Calculated properties

- TiWAl4 (space group F222): PBE cell volume per atom 16.0 A^3/atom
- InB5N3P3 (space group Amm2): PBE+D3(BJ) cell volume per atom 13.2 A^3/atom
- Li2NbTaO6 (space group R3): PBE cell volume per atom 11.5 A^3/atom
- cubic calcium tin oxide: PET-MAD-S 1.6 (machine-learned potential) cell volume per atom 13.0 A^3/atom; vs experimental value: volume 10.97 Å³/atom (diffraction)
- orthorhombic LaScO3 (space group Pnma), +3% uniaxial strain along [100]: MACE-MPA-0 (machine-learned potential) cell volume per atom 13.7 A^3/atom; vs experimental value: unstrained LaScO3 (Pnma): volume 13.31 Å³/atom (diffraction)
- Si3Sn (space group P-4m2), -0.8% biaxial strain in the (001) plane: MACE-MPA-0 (machine-learned potential) cell volume per atom 23.8 A^3/atom
- WMoAl10 (space group P312), pressurized to 4 GPa: PET-OMat-S (machine-learned potential) cell volume per atom 15.0 A^3/atom
- GeSi3O8 (space group Fmm2), pressurized to 3 GPa: rigid-ion Morse (force field) cell volume per atom 18.1 A^3/atom
- FeYAsS (space group P4/nmm), spins alternating (001) planes: PBE cell volume per atom 19.8 A^3/atom
- AlBNSb (space group P-6m2): PBE+D3 cell volume per atom 17.1 A^3/atom
- BiMn2ScO6 (space group R3): MACE-MPA-0 (machine-learned potential) cell volume per atom 12.3 A^3/atom
- CuRhAl (space group P3m1): PBEsol cell volume per atom 13.2 A^3/atom
- HfPtSe4 (space group P2/m), +2.4% biaxial strain in the (100) plane: PBE+D3(BJ) cell volume per atom 22.9 A^3/atom
- Ba2CuCrF8 (space group Fmmm), -1.5% (100) biaxial strain: PET-OMat-S (machine-learned potential) cell volume per atom 17.2 A^3/atom
- InGaScAlO6 (space group Cm): MACE-MPA-0 (machine-learned potential) cell volume per atom 12.2 A^3/atom
- Mg2TiSiO6 (space group R3), -1.2% uniaxial strain along [11-20]: PET-OMat-S (machine-learned potential) cell volume per atom 9.5 A^3/atom